Calculated properties

DFT (r2SCAN) gives Ag2CuSn in Pmm2 (+1% uniaxial strain along [001]) a mean atomic volume of 17.4 Å^3/atom.
rev-vdW-DF2 gives ordered In$_{0.5}$Ga$_{0.5}$Te in #130 a mean atomic volume of 30.0 Å^3/atom.
Experimentally, Li3Au (Fm-3m) has a volume of 15.64 Å³/atom (diffraction). PBE+D3(BJ) gives Li3Au in Fm-3m a mean atomic volume of 14.4 Å^3/atom.
SevenNet-0 (machine-learned potential) predicts that C15b HfNi$_5$ (+1.5% uniaxial strain along [110]) has a mean atomic volume of 12.4 Å^3/atom.
As measured, unstrained MgF2 (P42/mnm) has a volume of 10.73 Å³/atom (diffraction). DFT (PBEsol) gives rutile magnesium fluoride (-0.5% biaxial strain in the (001) plane) a mean atomic volume of 10.8 Å^3/atom.
PET-OMat-S+D3(BJ) (machine-learned potential) predicts that ordered Cd$_{0.5}$Hg$_{0.5}$Te in #156 (-1% biaxial strain in the (0001) plane) has a mean atomic volume of 34.5 Å^3/atom.
Measurements on SiC (R3m) find a volume of 10.36 Å³/atom (diffraction). DFT (PBE) gives rock-salt silicon carbide a mean atomic volume of 8.4 Å^3/atom.
BLYP+D3(BJ) gives Ga$_5$AlN$_6$ in #8 (at 2.5 GPa) a mean atomic volume of 11.4 Å^3/atom.
PET-OMat-S (machine-learned potential) predicts that half-Heusler TiCoAs in #216 (at 10 GPa) has a mean atomic volume of 13.9 Å^3/atom.
PET-OMAD-S (machine-learned potential) predicts that half-Heusler LiInGe in #216 has a mean atomic volume of 20.7 Å^3/atom.
As measured, PtBi (P63/mmc) has a volume of 22.13 Å³/atom (diffraction). MACE-MPA-0 (machine-learned potential) predicts that NiAs-type platinum monobismuthide has a mean atomic volume of 23.6 Å^3/atom.
SevenNet-l3i5 (machine-learned potential) predicts that Co$_2$GaSn in #123 (at 6 GPa) (remark: doubtful: it relaxed to a cell whose proportions differ from the given one's by over 8%) has a mean atomic volume of 13.3 Å^3/atom.
PET-OMat-S (machine-learned potential) gives SnSi2GeO8 in C2 a mean atomic volume of 16.2 Å^3/atom.
CHGNet 0.3.0 (machine-learned potential) predicts that BaCoSO in #63 (+1.5% uniaxial strain along [010]) has a mean atomic volume of 20.3 Å^3/atom.
DFT (r2SCAN) predicts that InAl$_2$N$_3$ in #36 has a mean atomic volume of 11.9 Å^3/atom.
DFT (LDA) gives BaPd$_2$CSe in #99 (+2% biaxial strain in the (100) plane) a mean atomic volume of 18.7 Å^3/atom.
MACE-MPA-0 (machine-learned potential) predicts that ordered Sc$_{0.8}$In$_{0.2}$N in #166 (+1.6% biaxial strain in the (0001) plane) has a mean atomic volume of 12.1 Å^3/atom.
DFT (PBE) predicts that Ta$_3$VS$_{10}$ in #81 (remark: doubtful: it relaxed to a cell whose proportions differ from the given one's by over 8%) has a mean atomic volume of 24.4 Å^3/atom.
MACE-MPA-0 (machine-learned potential) gives TiGaSb in #43 (+1.6% biaxial strain in the (010) plane) a mean atomic volume of 18.5 Å^3/atom.
DFT (PBEsol) predicts that Au$_5$Ag$_6$In$_3$ in #156 (-1.5% biaxial strain in the (0001) plane) has a mean atomic volume of 17.7 Å^3/atom.
DFT (PBEsol) predicts that Mo$_4$Re in #12 has a mean atomic volume of 15.2 Å^3/atom.
MACE-MPA-0 (machine-learned potential) predicts that ordered Co$_2$Si$_{0.75}$Ge$_{0.25}$ in #6 (+0.5% biaxial strain in the (001) plane) has a mean atomic volume of 10.9 Å^3/atom.
PET-MAD-S 1.6 (machine-learned potential) gives Nb$_5$C$_2$Ge$_2$Sn in #160 a mean atomic volume of 17.9 Å^3/atom.
In experiments on unstrained Nb3Sb (Pm-3n), the volume is 18.24 Å³/atom (diffraction). SevenNet-l3i5 (machine-learned potential) gives Cr3Si-type Nb$_3$Sb (-1.6% biaxial strain in the (001) plane) a mean atomic volume of 18.4 Å^3/atom.
DFT (PBE) predicts that ZrNbSi2 in Pmmm (at 7.5 GPa) has a mean atomic volume of 16.1 Å^3/atom.
Experimentally, YAlO3 (P63/mmc) has a volume of 12.34 Å³/atom (diffraction). SevenNet-l3i5 (machine-learned potential) gives yttrium orthoaluminate in #156 a mean atomic volume of 12.6 Å^3/atom.
PET-MAD-S 1.6 (machine-learned potential) gives TaReSi in #46 a mean atomic volume of 14.8 Å^3/atom.
CHGNet 0.3.0 (machine-learned potential) predicts that ordered Ge$_{0.25}$Si$_{0.75}$O$_2$ in #12 has a mean atomic volume of 8.4 Å^3/atom.
PBE+D3(BJ) gives TiMoTe4 in P21/m (+3% biaxial strain in the (001) plane) a mean atomic volume of 25.8 Å^3/atom.
DFT (PBEsol) gives Zr$_2$RuNb$_2$N$_5$ in #160 a mean atomic volume of 10.8 Å^3/atom.
PET-OMat-S (machine-learned potential) predicts that CuAuO2 in R-3m (at 8 GPa) has a mean atomic volume of 11.5 Å^3/atom.
PET-OMat-S (machine-learned potential) predicts that MoSi2-type Au2Al in I4/mmm (-3% uniaxial strain along [001]) has a mean atomic volume of 16.7 Å^3/atom.